First-principles data

- Ag2HgSiO4 (P2_12_12_1), no spin: r2SCAN meta-GGA ΔE_f -1.2 eV atom⁻¹
- Ba3SnO (Imma): HSE06 hybrid DFT ΔE_f -1.5 eV atom⁻¹
- Sb4SiSe8 (F-43m): r2SCAN+rVV10 ΔE_f -0.3 eV atom⁻¹
- Co11ZnGa24 (I4/mmm): r2SCAN meta-GGA ΔE_f -0.2 eV atom⁻¹
- TaReSi (Pnma): r2SCAN+rVV10 ΔE_f -0.5 eV atom⁻¹
- Sn8Te7S (R3m): r2SCAN+rVV10 ΔE_f -0.3 eV atom⁻¹
- AgAl5Se8 (P-42m): r2SCAN+rVV10 ΔE_f -0.9 eV atom⁻¹
- MgV2O5 (Cmcm): r2SCAN+U ΔE_f -2.6 eV atom⁻¹
- Mg4Mo2O9 (P-3c1): r2SCAN meta-GGA ΔE_f -2.5 eV atom⁻¹
- BaRu2B2 (I4/mmm): r2SCAN meta-GGA ΔE_f -0.4 eV atom⁻¹
- Ca3InO (Pm-3m): r2SCAN meta-GGA ΔE_f -1.6 eV atom⁻¹
- YAl7Te16O44 (P1): r2SCANh ΔE_f -1.7 eV atom⁻¹
- Ga7Te10 (R32): r2SCAN+rVV10 ΔE_f -0.4 eV atom⁻¹; vs experiment: formation enthalpy -958 kJ/mol (relying on a tabulated enthalpy of Ga₂Te₃, at 298 K, by the electromotive force method)
- KLuMgSe3 (Cmcm): HSEsol ΔE_f -1.7 eV atom⁻¹
- Ba2Ta8O11 (I4/mmm): r2SCAN meta-GGA ΔE_f -2.5 eV atom⁻¹
- HgAs (P-3m1): optB86b-vdW ΔE_f 0.0 eV atom⁻¹
- MgTiN2 (I-42d): r2SCAN meta-GGA ΔE_f -1.4 eV atom⁻¹
- Pd4CdSi2 (P4_2/mnm): r2SCAN meta-GGA ΔE_f -0.5 eV atom⁻¹
- ScHf2Ir3 (P4/mmm): r2SCAN meta-GGA ΔE_f -1.0 eV atom⁻¹
- antiperovskite Ti3TlN: r2SCAN meta-GGA ΔE_f -0.9 eV atom⁻¹
- Bi24MoSb7Te48 (Cm): r2SCAN+rVV10 ΔE_f -0.2 eV atom⁻¹
- perovskite CuSeO3 (Pnma): r2SCAN meta-GGA ΔE_f -0.8 eV atom⁻¹; vs experiment: CuSeO3 (orthorhombic, Pbca): formation enthalpy -431.5 kJ/mol (298 K)
- Gd2Co2Al (Immm): r2SCAN meta-GGA ΔE_f -0.2 eV atom⁻¹
- Ba6Zn2O (P2_1/c): r2SCAN+rVV10 ΔE_f -0.7 eV atom⁻¹
- CuMg8Al15O32 (R-3m): r2SCAN meta-GGA ΔE_f -3.1 eV atom⁻¹
- AlZr3N2 (P6_3/mmc): r2SCAN meta-GGA ΔE_f -1.4 eV atom⁻¹
- U2Co3Si (P6_3/mmc), no spin: r2SCAN meta-GGA ΔE_f -0.4 eV atom⁻¹
- NiTaO4 (I4_1md): r2SCAN+U ΔE_f -2.2 eV atom⁻¹
- rock salt TaC (Fm-3m): DFT (PBEsol) ΔE_f -0.7 eV atom⁻¹; vs experiment: formation enthalpy -143.6 kJ/mol (298 K)
- TeSO4 (Cc): r2SCAN meta-GGA ΔE_f -1.1 eV atom⁻¹
- GdNi2Sn (Fm-3m): r2SCAN meta-GGA ΔE_f -0.4 eV atom⁻¹
- LiPd2Ag (I4/mmm): r2SCAN meta-GGA ΔE_f -0.2 eV atom⁻¹